{"compound": "V", "space_group": "Im-3m", "experiment": "a = 3.03 Å (bcc)", "method": "MS2", "unit-cell parameter a [Å]": 2.977}
{"compound": "CuNd2BaO5", "space_group": "P4/mbm", "method": "BLYP", "remark": "4f moments left out", "μ_spin(Cu) [μB]": 0.54}
{"compound": "OsGe2", "space_group": "C2/m", "method": "PBEsol", "average volume per atom [Å³/atom]": 15.5}
{"compound": "wurtzite CdSe", "experiment": "static permittivity = 9.53 (single crystal, 300 K, component for shear acoustic mode)", "method": "r2SCAN0", "static k value": 8.9}
{"compound": "orthorhombic YFeO3", "space_group": "Pnma", "method": "PBEsol+U", "remark": "on the crystal relaxed again in that, with a U of 3.5 eV on Fe", "static k value": 27.5}
{"compound": "FeSi-type OsSi", "space_group": "P213", "experiment": "band gap = 0.34 eV (cubic)", "method": "PBE", "computed min. direct gap [eV]": 0.55}
{"compound": "KB6", "space_group": "Pm-3m", "experiment": "a = 4.232 Å", "method": "PBE0", "unit-cell parameter a [Å]": 4.206}
{"compound": "Mn2SrAs2", "space_group": "P-3m1", "method": "PBE0", "formation energy per atom [eV per atom]": -0.97}
{"compound": "CaCuP2O7", "space_group": "P21/c", "method": "r2SCAN", "formation energy per atom [eV per atom]": -2.42}
{"compound": "Pb2KCl5", "space_group": "P2_1/c", "experiment": "band gap = 4.79 eV (monoclinic)", "method": "MS2", "remark": "it relaxed far from the starting structure", "computed E_g [eV]": 3.91}
{"compound": "ZnCs2Ge3S8", "space_group": "P2_1/c", "method": "PBEsol", "formation energy per atom [eV per atom]": -0.74}
{"compound": "BiSeI", "space_group": "Pnma", "experiment": "formation enthalpy = -102.4 kJ/mol (powder, 298 K, EMF with an ionic-liquid electrolyte)", "method": "revPBE+D3", "formation energy per atom [eV per atom]": -0.45}
{"compound": "RhSb3", "space_group": "Im-3", "experiment": "volume = 24.59 Å³/atom (diffraction)", "method": "r2SCAN+D4", "average volume per atom [Å³/atom]": 24.9}
{"compound": "CuBa2TeO6", "space_group": "C2/m", "method": "vdW-DF3-opt2", "computed min. direct gap [eV]": 0.64}
{"compound": "1T-GeI2", "experiment": "formation enthalpy = -0.2689 eV/atom (powder, 298 K, solution calorimetry)", "method": "HSE06", "formation energy per atom [eV per atom]": -0.33}
{"compound": "Pd2Si", "space_group": "P-62m", "method": "r2SCAN+D4", "magnetic moment [Bohr magnetons per atom]": 0.00}
{"compound": "CsLaP4O12", "space_group": "P21", "method": "SCAN", "unit-cell parameter a [Å]": 7.239, "unit-cell edge length b [Å]": 9.321, "c [Å]": 8.840, "unit-cell angle β [deg]": 99.61}
{"compound": "ZnEu2BaO5", "space_group": "Pnma", "method": "r2SCAN+D3", "μ_spin(Eu) [μB]": 5.97}
{"compound": "pyrite-type RuS2", "system": "based on the r2SCAN crystal structure", "experiment": "band gap = 1.38 eV", "method": "CAM-B3LYP", "computed E_g [eV]": 4.67}
{"compound": "CuY2BaO5", "space_group": "Pnma", "method": "PBE", "computed E_g [eV]": 0.86}
{"compound": "OsSe2", "space_group": "Pa-3", "experiment": "volume = 17.52 Å³/atom (diffraction)", "method": "RPBE", "average volume per atom [Å³/atom]": 18.4}
{"compound": "C40 NbSi2", "space_group": "P6_222", "method": "B3LYP", "magnetic moment [Bohr magnetons per atom]": 0.00}
{"compound": "alpha-KHF2", "method": "r2SCAN", "remark": "the highest polar mode's", "Γ-point TO mode frequency [1/cm]": 1365}
{"compound": "inverse spinel TiFe2O4", "space_group": "Imma", "experiment": "TiFe2O4 (ulvospinel, Fd-3m): formation enthalpy = -1488.5 kJ/mol, or -2.2039 eV/atom (298 K)", "method": "revPBE+D3", "remark": "D3 may have made this false", "formation energy per atom [eV per atom]": -1.78}